Computed values

Q: What does DFT (PBE) give for CuSnTeSe (space group R3m)?
A: The volume is 24 Å³ per atom.

Q: What does r²SCAN+rVV10 give for BP (space group P6̄m2) (relaxed from P6̄m2)?
A: The volume is 16 Å³ per atom.
As measured, BP (F-43m) has a volume of 11.77 Å³/atom (diffraction).

Task: estimate the DFT (PBE) result for laffittite (AgHgAsS₃) ((010) in-plane biaxial strain of -0.8%).
Answer: volume 23 Å³ per atom
In the lab, unstrained AgHgAsS3 (Cc) shows a volume of 21.86 Å³/atom (diffraction).

Task: estimate the rev-vdW-DF2 result for Zr2WMoN4 (space group Cm).
Answer: volume 11 Å³ per atom